DFT results

At the PBEsol level, rhombohedral KLiTa2O6 [R3] shows a volume of 12 Å³ per atom.

According to PBE, tetragonal RuRhAl2 [P4/mmm] (+2% strain applied along the [110] axis) has a volume of 14 Å³ per atom.

According to MACE-MPA-0 (machine-learned potential), cubic elemental tin [Fm-3m] has a volume of 27 Å³ per atom. As measured, Sn (I41/amd) has a volume of 27.05 Å³/atom (diffraction).

At the PBEsol level, HfZr3C4 [Pm-3m] shows a volume of 13 Å³ per atom.

According to PET-OMAD-S (machine-learned potential), trigonal MgHg3S2Se2 [P3m1] has a volume of 26 Å³ per atom.

At the PBEsol level, tetragonal LaBiAl2O6 [I-42m] shows a volume of 11 Å³ per atom.

According to MACE-MPA-0 (machine-learned potential), ScPb2TaO6 [Amm2] (-1% uniaxial strain along [001]) has a volume of 14 Å³ per atom.

According to WC, orthorhombic PtNi3Ge4 [Pmc2_1] (+1.5% strain applied along the [100] axis) has a volume of 14 Å³ per atom.